Task: estimate the HSE06 result for monoclinic Na₃WN₃ (sodium tungsten nitride) in No. 9.
Answer: formation energy from the elements -0.44 eV per atom
As measured, it has a formation enthalpy of -358.7 kJ/mol, or -0.5311 eV/atom (high-temperature calorimetry).

Q: What does r²SCAN give for rhombohedral Zr₁₄Al₂₈C₃₅O in No. 146 (without spin polarization)?
A: The formation energy from the elements is -0.53 eV per atom.

Task: estimate the r²SCAN result for BaCuN in C2/c.
Answer: formation energy from the elements -0.49 eV per atom

Task: estimate the r²SCAN result for GdFeSi in P4/nmm.
Answer: formation energy from the elements -0.52 eV per atom

Q: What does r²SCAN give for orthorhombic La₃₂Co₂Ni₂₂Rh₈C in No. 42 (without spin polarization)?
A: The formation energy from the elements is -0.37 eV per atom.

Q: What does PBEsol give for rhombohedral UNbC₂ (uranium niobium carbide) in No. 166?
A: The formation energy from the elements is -0.47 eV per atom.

Q: What does r²SCAN give for pyrite-type MgTe₂ in No. 205?
A: The formation energy from the elements is -0.71 eV per atom.

Task: estimate the r²SCAN result for trigonal Ba₈PtTi₇O₂₄ (barium platinum titanium oxide) in No. 156 (without spin polarization).
Answer: formation energy from the elements -3.20 eV per atom

Q: What does r²SCAN+rVV10 give for monoclinic Sr₂PtGe (strontium platinum germanide) in No. 11?
A: The formation energy from the elements is -0.81 eV per atom.

Q: What does HSE06 give for orthorhombic CuRhSnS₄ (copper rhodium tin sulfide) in No. 74?
A: The formation energy from the elements is -0.62 eV per atom.

Task: estimate the r²SCAN result for CaLu7Nb8C16 in P-1.
Answer: formation energy from the elements -0.59 eV per atom

Task: estimate the HSE06 result for double perovskite Sr₂NiTeO₆ in No. 12.
Answer: formation energy from the elements -2.05 eV per atom

Task: estimate the r²SCAN result for monoclinic Ba₁₅CaCu₁₆O₂₄ (barium calcium copper oxide) in No. 8.
Answer: formation energy from the elements -1.84 eV per atom

Q: What does r²SCAN+U give for orthorhombic Ni₅ZrO₄(BO₃)₂ in No. 26?
A: The formation energy from the elements is -2.02 eV per atom.

Task: estimate the r²SCAN result for monoclinic Ti₁₅TcS₃₂ (titanium technetium sulfide) in No. 8.
Answer: formation energy from the elements -1.42 eV per atom

Task: estimate the r²SCAN result for hexagonal Zr-Ni-Ga compound ZrNiGa in No. 189.
Answer: formation energy from the elements -0.69 eV per atom

Task: estimate the r²SCAN result for LaAlGe in I41md.
Answer: formation energy from the elements -0.80 eV per atom

Q: What does r²SCAN+rVV10 give for 1T-VSe₂?
A: The formation energy from the elements is -0.85 eV per atom.

Q: What does r²SCAN give for monoclinic Ga₃AlN₄ (gallium aluminum nitride) in No. 8?
A: The formation energy from the elements is -0.89 eV per atom.

Task: estimate the r²SCAN+rVV10 result for tetragonal PbS₂ (lead sulfide) in No. 140.
Answer: formation energy from the elements -0.42 eV per atom

Task: estimate the HSE06+D3 result for monoclinic CrTe₁₆Se₇O₅₆ in No. 8.
Answer: formation energy from the elements -0.87 eV per atom

Q: What does r²SCAN give for orthorhombic Nb-Cu compound NbCu₂ in No. 71?
A: The formation energy from the elements is 0.11 eV per atom.

Q: What does r²SCAN give for tetragonal Gd-Co-Ga compound Gd₄Co₃Ga₁₆ in No. 123?
A: The formation energy from the elements is -0.50 eV per atom.

Q: What does r²SCAN give for CsBaPS4 in Pnma?
A: The formation energy from the elements is -1.43 eV per atom.

Q: What does r²SCAN give for B2 ZrCo in Pm-3m?
A: The formation energy from the elements is -0.32 eV per atom.
When it is measured, the formation enthalpy is -71.6 kJ/mol (298 K, direct synthesis calorimetry).

Task: estimate the r²SCAN+rVV10 result for triclinic BiCuP₂S₆ in No. 2.
Answer: formation energy from the elements -0.36 eV per atom

Task: estimate the r²SCAN result for tetragonal LuPt₃B (lutetium platinum boride) in No. 99.
Answer: formation energy from the elements -0.98 eV per atom

Q: What does r²SCAN+rVV10 give for Gd3GaO6 in Cmc21?
A: The formation energy from the elements is -3.41 eV per atom.

Task: estimate the r²SCAN result for CuPtSbS2 in Cmc21.
Answer: formation energy from the elements -0.46 eV per atom

Task: estimate the r²SCAN+rVV10 result for HfZr2N4 in Cmcm.
Answer: formation energy from the elements -1.85 eV per atom

Q: What does r²SCAN give for triclinic Zr₂₀Si₁₆B in No. 1 (without spin polarization)?
A: The formation energy from the elements is -0.91 eV per atom.

Task: estimate the HSE06+D3 result for Sc3BO6 in Pnma.
Answer: formation energy from the elements -3.50 eV per atom